DFT results

| compound | symmetry | system | theory | remark | result | observed |
|---|---|---|---|---|---|---|
| MnMoN2(11-20) | P63/mmc, No. 194 | 4.2 Å film | LDA | - | surface formation energy 2.9 J/m2 | - |
| ordered In0.25Al0.75As | Amm2, No. 38 | - | GGA-PBEsol | - | lattice parameter a 4.087 Å; b-axis length 8.177 Å; cell length c 11.56 Å; D_calc 4.260 g/cc; mean nearest-neighbour distance 2.477 Å; avg. distance from In to its 4 NNs 2.592 Å | - |
| ordered Ge0.5Si4.5C2 | Cm, No. 8 | v_C (q = 0) (site 4 of 4), 42-atom cell | GGA-PBEsol | - | density of states within about 0.4 eV of the Fermi energy 0.163 states/eV per atom | - |
| wurtzite MgO | P63mc, No. 186 | - | mBJ | - | theoretical E_gap 5.6 eV | MgO (Fm-3m): band gap = 7.8 eV |
| NbMoSe4 | P-3m1, No. 164 | H_i (q = 0), 36-atom cell, from the pure elements | optB88-vdW | doubtful: it includes the strain energy of another functional's geometry | defect formation enthalpy ΔH_f 0.9 eV | - |
| ordered MgBr1.5I0.5 | P3m1, No. 156 | Au_Mg (next to 6 Br), 1 in 8 | PBE0 | - | theoretical widest gap in the density of states around E_F 2.933 eV; theoretical HOMO-LUMO gap 0.536 eV; net spin magnetic moment per cell 1 μB; maximum site-projected spin moment 0.351 μB | - |
| Cd4Zn2S3Se3 | P3m1 | P substituting for S (site 2 of 3), 1 in 9 | GGA-PBEsol | - | substitution energy E_sub 2.3 eV | - |
| Fe2P-type Pt2Ge(10-10) | P-62m, No. 189 | 17.7 Å film | MACE-MPA-0 (machine-learned potential) | - | surface formation energy 1.2 J/m2 | - |
| ordered Ge0.75Si0.25 | P63mc, No. 186 | v_Si (q = 0), 32-atom cell | GGA-PBE | - | mean outward NN displacement Δr around the defect -0.130 Å; largest displacement of a host atom 0.484 Å | - |
| BiSb3S3Te3 | Cm, No. 8 | - | PET-MAD-S 1.6+D3(BJ) (machine-learned potential) | - | V/N 29 Å³ per atom | - |
| CaCl2-type CaBr2 | Pnnm, No. 58 | - | revPBE | - | theoretical E_gap 4.7 eV | - |
| rhombohedral AgSbTe2 | - | Li_i (q = 0), 28-atom cell | r²SCAN | - | largest displacement of a host atom 0.232 Å | - |
| ordered CuIn0.5Al0.5O2 | P-3m1, No. 164 | - | HSE | - | theoretical smallest direct gap 3.353 eV | - |
| CuCrBr4 | P2/m, No. 10 | - | vdW-DF2 | - | density of states within about 0.2 eV of the Fermi energy 0.608 states/eV per atom; spin polarisation near the Fermi level 89.72 %; maximum site-projected spin moment 3.348 μB | - |
| ordered Si0.5Ge0.25Sn0.25 | Pmm2, No. 25 | v_Sn (q = 0), under +2% of biaxial strain in the (001) plane ({001} on the underlying tetragonal axes), 32-atom cell, from the pure elements | revTPSS | doubtful: it includes the strain energy of another functional's geometry | defect formation enthalpy ΔH_f 2.2 eV | - |
| AgSe | F-43m, No. 216 | v_Se (q = 0), 32-atom cell | GGA-PBEsol | - | density of states within about 0.4 eV of the Fermi energy 0.747 states/eV per atom | - |
| ZrSnSe4 | C2/m, No. 12 | nanosheet, 1 layer | r²SCAN | - | work function 6.1 eV | - |
| TiNiSi4(11-20) | R-3m, No. 166 | 5.5 Å film | GGA-PBE | - | work function 4.7 eV | - |
| ZrOS(001) | P213, No. 198 | 8.5 Å film | LDA | - | surface formation energy 1.7 J/m2 | - |
| Ge7Si | R3m | Al substituting for Ge (site 3 of 7), 1 in 28 | r²SCAN | - | theoretical widest gap in the density of states around E_F 0.359 eV; theoretical HOMO-LUMO gap 0.000 eV | - |
| Y2ScAlO6 | P-6m2 | (11-20) surface, 5.3 Å film | LDA | - | EA 2.2 eV | - |
| TiSnP2N6 | Imm2 | - | PET-OMat-S (machine-learned potential) | - | speed of sound (shear waves, polycrystal) 4.328 km/s; θ_D^el 604.1 K | - |
| PbMgSe2 | R-3m | (11-20) surface, 4.1 Å film | r²SCAN | - | surface formation energy 0.2 J/m2 | - |
| ordered Sr0.75Ca0.25Si2 | R32, No. 155 | Si_i (q = 0), 24-atom cell | SCAN | - | theoretical HOMO-LUMO gap 0.000 eV | - |